Computed values

Hf3TiO8 [No. 71], (001)-plane biaxial strain: +0.75% | PET-OMAD-S (machine-learned potential) | volume: 12.0 Å³ per atom
Fe6CoPd [No. 38], sheared by +0.75% between the [100] and [010] axes | GGA-PBEsol | density of states within about 0.2 eV of the Fermi level: 0.765 states/eV per atom | spin polarisation near the Fermi level: -53.63 % | largest spin moment on one atom: 2.712 μB | energy relative to the unstrained cell: 0.271 meV/atom | shear stress: 0.995 GPa
ZrHfO4 [No. 115], (001)-plane biaxial strain: +2% | GW (G₀W₀@PBEsol) | calculated smallest direct gap: 5.622 eV
L10 PdPt [P4/mmm] | SevenNet-0 (machine-learned potential) | volume: 15.6 Å³ per atom
YInGa4Al2N8 [No. 6], uniaxial strain ε = -2.4% along [100] | GGA-PBEsol | mean electron mass: 0.20 electron masses
half-Heusler HfNiSi, (001)-plane biaxial strain: -0.75% | GW (G₀W₀@PBE) | calculated smallest direct gap: 1.929 eV
SrPbTi2O6 [No. 123], (001)-plane biaxial strain: -0.75% | r2SCAN meta-GGA | strain normal to the (001) plane: 0.544 %
YPbPS [No. 123] | MACE-MPA-0 (machine-learned potential) | lowest optical phonon at the zone centre (negative if imaginary): 60.42 cm⁻¹
ScN [No. 194] | PBE0 | calculated smallest direct gap: 1.747 eV [measured: ScN (rock-salt, Fm-3m): smallest direct gap = 2.1 eV]
HfZrSn2Se8, isolated sheet, εxx = +2.4%, other strain components zero, x ∥ shortest lattice vector | HSE06 hybrid DFT | ionization potential: 6.44 eV
NiCu4Al7 [No. 47] | MACE-MPA-0 (machine-learned potential) | energy of formation: -0.14 eV per atom
B2 TiRh | SCAN | volume: 14.7 Å³ per atom [measured: TiRh (P4/mmm): volume = 14.95 Å³/atom (diffraction)]